| formula | symmetry | system | functional | remark | result | experiment |
|---|---|---|---|---|---|---|
| Cu3Au-type Pt₃Sn | - | - | r2SCAN meta-GGA | - | lattice parameter along the a axis 4.030 Å; density 17.86 g/cc; mean NN distance 2.849 Å; average distance from Sn to its 12 nearest neighbors 2.849 Å | a = 3.99 Å (cP4) |
| Al₃CuRh₂ | P4/mmm | - | N12 | - | electronic density of states near the Fermi level (within about 0.4 eV) 0.256 states/eV per atom | - |
| Al₄CuIr₅ | P4/mmm | - | HSEsol | - | computed band gap 0.0 eV | - |
| B₅N₄P | I4̄ | - | PET-OMat-S (machine-learned potential) | - | modulus of rigidity (Hill average) 284.1 GPa; polycrystalline Young's modulus (Hill) 642.6 GPa; C11 632.4 GPa; C12 102.8 GPa; C13 136.8 GPa; C33 594.9 GPa | - |
| K3H2F | I4/mmm | - | HSE06+BSE | - | E_B of the lowest-lying direct exciton 1.298 eV; E_opt (first bright exciton) 3.850 eV; BSE refractive index at 589 nm 1.818 | - |
| Ag₂Te₃Mo₃O₁₆ | C2 | - | GW (G₀W₀@r²SCAN) | - | computed smallest valence-to-conduction band gap at the same k-point 3.609 eV | band gap 2.85 eV |
| IrRu₅MoW | Amm2 | - | r²SCAN+SOC | - | electronic density of states near the Fermi level (within about 0.2 eV) 0.818 states/eV per atom | - |
| In3Ga3Sb2P4 | Cm | +1.6% biaxial strain in the (001) plane, other dimensions held | GGA-PBEsol | - | lowest zone-centre optic mode frequency (negative when imaginary) 34.03 cm-1 | - |
| Ga₂Sb | P6₃/mmc | uniaxial strain ε = +1.2% along [0001] | SCAN | - | electronic density of states near the Fermi level (within about 0.2 eV) 0.408 states/eV per atom; uniaxial tensile stress (negative in compression) 0.252 GPa | - |
| TiSrGe | P4/nmm | - | SevenNet-0 (machine-learned potential) | doubtful: it relaxed to a cell whose proportions differ from the given one's by over 8% | lowest zone-centre optic mode frequency (negative when imaginary) 50.81 cm-1 | - |
| LuY₃B₄ | Cm | - | GGA-PBEsol | - | computed band gap 0.0 eV | - |
| W₂Mo₂Se₇S | Cm | - | rVV10 | without LO-TO splitting | ω_max(Γ) 384 cm-1 | - |